{"compound": "Ca2OsO6", "space_group": "P-3", "method": "r²SCAN", "mean electron effective mass [electron masses]": 1.16}
{"compound": "LiSi", "space_group": "P3m1", "method": "HSE06+D3(BJ)", "theoretical band gap [eV]": 0.00}
{"compound": "LaAlTa2O8", "space_group": "Imm2", "method": "PBEsol", "remark": "without LO-TO splitting", "highest zone-center phonon frequency [cm⁻¹]": 846}
{"compound": "InWO4", "space_group": "Cmmm", "method": "MACE-MPA-0 (machine-learned potential)", "remark": "doubtful: it relaxed to a cell whose proportions differ from the given one's by over 8%", "lowest optical phonon at the zone centre (negative if imaginary) [cm⁻¹]": 105.2}
{"compound": "TlCsTe", "space_group": "P3m1", "method": "AM05", "mean electronic relative permittivity": 6.724, "long-wavelength refractive index (mean over directions)": 2.593}
{"compound": "ZnPdY₄", "space_group": "P4/mmm", "method": "PBEsol", "lowest optical phonon at the zone centre (negative if imaginary) [cm⁻¹]": 62.91}
{"compound": "ordered Mg₀.₅Cd₀.₅Se₀.₅Te₀.₅", "space_group": "I2₁2₁2₁", "method": "PET-OMAD-S (machine-learned potential)", "remark": "without LO-TO splitting", "highest zone-center phonon frequency [cm⁻¹]": 265}
{"compound": "W₇Ti₂", "space_group": "P3̄m1", "method": "PBEsol", "elastic constant C33 [GPa]": 425.2, "elastic constant C44 [GPa]": 108.7, "Poisson's ratio (Hill average)": 0.333, "longitudinal speed of sound in a polycrystal [km/s]": 4.978, "transverse speed of sound in a polycrystal [km/s]": 2.490, "elastic Debye temperature [K]": 333.4}
{"compound": "MoCo2", "space_group": "Fd-3m", "method": "HSE06", "formation energy [eV per atom]": 0.09}
{"compound": "Ta₄CN₃", "space_group": "Pmm2", "method": "PBEsol+SOC", "density of states within about 0.2 eV of the Fermi level [states/eV per atom]": 0.400}
{"compound": "GaAlY", "space_group": "P6̄m2", "method": "LDA", "remark": "doubtful: it relaxed to a cell whose proportions differ from the given one's by over 8%", "density of states within about 0.2 eV of the Fermi level [states/eV per atom]": 0.375, "mean Fermi velocity [10⁵ m/s]": 6.195, "shear modulus (Hill average) [GPa]": 62.13, "Young's modulus (Hill average) [GPa]": 150.2, "elastic constant C11 [GPa]": 194.2, "elastic constant C12 [GPa]": 39.36}
{"compound": "GaSbSeTe₂", "space_group": "C2/m", "method": "r2SCAN+D3(BJ)", "density [g/cm³]": 5.629, "mean distance to the nearest neighbour [Å]": 2.580, "lattice constant a [Å]": 21.68, "lattice constant b [Å]": 4.185, "lattice constant c [Å]": 6.841, "β of the conventional cell [°]": 92.21}
{"compound": "Co2TaAl3", "space_group": "Cmmm", "method": "HISS", "density of states within about 0.2 eV of the Fermi level [states/eV per atom]": 0.415}
{"compound": "PtPdNb", "space_group": "Imm2", "system": "lattice parameters set to NbCoPd values", "method": "PET-OMat-S (machine-learned potential)", "remark": "doubtful; without LO-TO splitting", "highest zone-center phonon frequency [cm⁻¹]": 214}
{"compound": "ordered Mg₀.₅Cd₀.₅Te", "space_group": "Pmc2₁", "method": "optB88-vdW", "theoretical smallest direct gap [eV]": 1.423}
{"compound": "WPt2Ni", "space_group": "I4/mmm", "method": "HSE06", "lowest optical phonon at the zone centre (negative if imaginary) [cm⁻¹]": 110.7}
{"compound": "NbFeF₆", "space_group": "Fm3̄m", "system": "+1% biaxial strain parallel to (001)", "method": "PET-OMat-S (machine-learned potential)", "volume [Å³ per atom]": 17.4, "experiment": "unstrained NbFeF6 (R-3): volume = 14.92 Å³/atom (diffraction)"}
{"compound": "ordered LaMn₂Al₁.₅Ga₀.₅C", "space_group": "I4mm", "method": "r²SCAN", "density of states within about 0.4 eV of the Fermi level [states/eV per atom]": 0.431, "spin polarisation near the Fermi level [%]": 23.92, "highest zone-centre vibration of the computed cell [cm⁻¹]": 492.1, "largest spin moment on one atom [μB]": 2.898}
{"compound": "SnGe₇Si₄", "space_group": "P1", "method": "PBEsol", "theoretical smallest direct gap [eV]": 0.249}
{"compound": "Sr5Ca3N4Se", "space_group": "Cm", "method": "DD-RSH-CAM", "theoretical band gap [eV]": 0.79}
{"compound": "BiPTe₂Br₂", "space_group": "Pm", "method": "B3PW91", "theoretical band gap [eV]": 1.30}
{"compound": "GaAl3BAs5", "space_group": "R3m", "method": "PET-OMat-S (machine-learned potential)", "volume [Å³ per atom]": 21.7}
{"compound": "ordered Sc₀.₅Al₀.₅N", "space_group": "Cmmm", "method": "HISS", "remark": "doubtful: the cell and its end members may not have kept one structure", "energy of mixing from AlN and ScN in the P42/mnm structure [meV/atom]": 88.16}
{"compound": "SnGaInSrO₆", "space_group": "R3", "method": "MACE-MPA-0 (machine-learned potential)", "remark": "without LO-TO splitting", "highest zone-center phonon frequency [cm⁻¹]": 609}